Computed values

Compound & Symmetry & Case & Theory & Remark & Result & experiment \\
\hline
Cd$_{5}$HgS$_{3}$TeSe$_{2}$ & Cm & (001) biaxial strain, ε$_{∥}$ = -2.4%, ε$_{⊥}$ = 0 & HSE06 & - & calculated band gap 1.13 eV & - \\
PuPd$_{2}$Si$_{2}$ & I4/mmm & +2.4% (110) biaxial strain & PET-OMat-S (machine-learned potential) & - & energy relative to the unstrained cell 12.65 meV/atom; mean in-plane stress, positive in tension 4.883 GPa & - \\
Ba$_{3}$In$_{2}$As$_{2}$P$_{2}$ & Cm & +1.5% (001) biaxial strain & r2SCAN & - & volume 31.8 Å³/atom & - \\
YInHf2O7 & Imma & on the lattice of YInIr2O7 & r2SCAN & - & elastic Debye temperature 502.5 K & - \\
BaFe$_{4}$O$_{7}$ & P6$_{3}$/m & uniaxial strain ε = +1.5% along [1$\bar{1}$00] & MACE-MPA-0 (machine-learned potential) & not the ground state & volume 14.2 Å³/atom & unstrained BaFe4O7 (P63/m): volume 13.27 Å³/atom (diffraction) \\
AgBiTe$_{2}$ & R3m & - & RPA@r2SCAN & doubtful: it includes the strain energy of another functional's geometry & formation energy 0.03 eV/atom & - \\
KDyO2 & #166 & - & PBEsol & - & density 6.149 g/cm³; mean distance to the nearest neighbour 2.414 Å; lattice constant a 3.440 Å; lattice constant c 18.46 Å; mean distance from the K site to its 6 nearest neighbours 2.766 Å & density 5.95 g/cm³ (α-NaFeO2 type, powder, directly measured, not X-ray density), a = 3.47, c = 18.57 Å (α-NaFeO2 type, X-ray powder diffraction) \\
La2Te2HF & P-6m2 & - & DD-r2SCANH & - & calculated smallest direct gap 2.716 eV & - \\